We ran HSE06+D3 on C8H10N14O4 (P-1) and found that its atomic volume is 10.0 Å³ per atom. As measured, it has a volume of 9.96 Å³/atom (150 K, diffraction).

When Y₂LuZn₆Al₆ (Fmmm) is calculated with HSE06, the heat of formation is -0.41 eV per atom.

We ran r²SCAN on Ti₃Ni₂Al (P4/mmm) and found that its stiffness matrix element C33 is 203.7 GPa, its stiffness matrix element C44 is 57.50 GPa, its Poisson's ratio νH in the Hill approximation is 0.350, its longitudinal sound speed in the polycrystalline material is 6.104 km/s, its polycrystalline shear wave velocity is 2.934 km/s and its elastic-constant Debye temperature TD is 404.6 K.

When C₂H₈IN (C2/m) (under 1.5 GPa) is calculated with PET-OMAD-S+D3(BJ) (machine-learned potential) (remark: doubtful: it relaxed to a cell whose proportions differ from the given one's by over 8%; without LO-TO splitting), the ω_max(Γ) is 3044 cm^-1.

When Hf₃ZrO₂Te₂ (P3m1) is calculated with PBEsol, the minimum optical phonon frequency ω_min at the Γ point (imaginary modes negative) is 58.98 cm^-1.

We ran HSE06 on Ni₂AgS₄ (P2/m) (under biaxial strain of -0.8% in the (001) plane) and found that its electronic DOS in a window of about ±0.4 eV centered on the Fermi energy is 0.108 states/eV per atom.

When PtCo₄Ni (P3m1) is calculated with MACE-MPA-0 (machine-learned potential), the minimum optical phonon frequency ω_min at the Γ point (imaginary modes negative) is 60.28 cm^-1.

We ran PBEsol on YLiO₂ (P6₃/mmc) and found that its atomic volume is 14.8 Å³ per atom. In the lab, YLiO2 (P21/c) shows a volume of 12.87 Å³/atom (diffraction).